Computed values

Compound & Space group & Case & Method & Remark & Result & measured \\
\hline
Mg3N2 & P63/mmc & - & HSE12 & - & V/N 12.4 Å³/atom & - \\
InAl2PAs2 & I-4m2 & under uniaxial strain of -1% in the [110] direction & r2SCAN & without LO-TO splitting & highest Γ-point phonon frequency 408 1/cm & - \\
HgZn3S2Te2 & R3m & - & vdW-DF3-opt1 & - & V/N 25.1 Å³/atom & - \\
Cd2Zn2S3Te & R3m & biaxial ε∥ = -3%, (0001) plane & PBEsol & - & V/N 22.9 Å³/atom & - \\
CaMg2Sb2O8 & P-3 & - & r²SCAN+rVV10 & doubtful & mh* (harmonic average over directions) 5.399 m₀ & - \\
Rh2NiSb & I4/mmm & - & r2SCAN & - & formation enthalpy -0.26 eV atom⁻¹ & - \\
InGa2PSb2 & Cm & - & r2SCAN & - & lattice parameter along the a axis 7.412 Å; b lattice parameter 4.274 Å; unit-cell edge length c 10.58 Å; D_calc 5.241 g/cm³; average nearest-neighbor distance ⟨dNN⟩ 2.550 Å; average distance from In to its 4 nearest neighbors 2.755 Å & - \\
Nb7Au & P4/mmm & - & SG4 & - & V/N 17.4 Å³/atom & - \\
SiS2 & Pna21 & - & PET-OMat-S+D3(BJ) (machine-learned potential) & - & V/N 21.1 Å³/atom & SiS2 (I-42d): volume 21.34 Å³/atom (diffraction) \\
Cd2Ag3 & Immm & - & LDA & - & density of states within about 0.2 eV of the Fermi energy 0.257 states/eV per atom & - \\
Cs2RuClBr5 & I4mm & - & PBEsol & - & formation enthalpy -1.19 eV atom⁻¹ & - \\
Cu3Si & I4/mmm & - & MS-B86bl & - & V/N 11.6 Å³/atom & - \\
Cu2InGaSe3S & P1 & - & HISS & without LO-TO splitting & highest Γ-point phonon frequency 339 1/cm & - \\
ZrAgPdAl & F-43m & - & r²SCAN+SOC & - & formation enthalpy -0.52 eV atom⁻¹ & - \\
Co2Si & Fm-3m & - & r2SCAN & - & formation enthalpy -0.04 eV atom⁻¹ & Co2Si (Pnma): formation enthalpy -27.6 kcal/mol (298 K, listed as formation energy) \\
TaNbC2 & Pmmn & - & PET-OMAD-S (machine-learned potential) & - & Voigt–Reuss–Hill shear modulus 144.5 GPa; isotropic Young's modulus in the Voigt–Reuss–Hill (VRH) scheme 371.9 GPa; ν (Hill average) 0.287; polycrystalline longitudinal elastic wave velocity vl 6.553 km s⁻¹; transverse wave speed cT in a polycrystalline solid 3.584 km s⁻¹; Debye temperature from elastic wave velocities 535.2 K & - \\
Sn2SSe & R-3m & fixed Pb2SSe cell & r2SCAN & - & average nearest-neighbor distance ⟨dNN⟩ 3.019 Å; average nearest-neighbor distance at the 6-coordinate Sn site 3.038 Å & - \\
Y3RhZn2 & P4/mmm & - & PBEsol & - & calculated bandgap 0.00 eV & - \\
Ga7P4N3 & R3m & - & PET-OMat-S (machine-learned potential) & - & Voigt–Reuss–Hill shear modulus 56.13 GPa; isotropic Young's modulus in the Voigt–Reuss–Hill (VRH) scheme 139.8 GPa; elastic modulus C11 165.2 GPa; elastic modulus C12 48.48 GPa; elastic modulus C13 46.39 GPa; elastic modulus C33 214.6 GPa & - \\
HfPtNiCu & Pmmm & - & HSE03 & - & V/N 14.5 Å³/atom & - \\
SbNO & P-4 & - & r2SCAN & - & calculated bandgap 1.31 eV & - \\
MgHg3O4 & I4/mmm & - & HSE12 & - & calculated bandgap 0.00 eV & - \\
Ca2Ti2SnSiO10 & C2 & +1.5% biaxial strain in the (010) plane & r2SCAN & - & lowest optical phonon frequency at Γ (imaginary shown as negative) -177.1 1/cm & - \\
Ba4N2HI & R-3m & - & PBE0+SOC & without LO-TO splitting & highest Γ-point phonon frequency 716 1/cm & - \\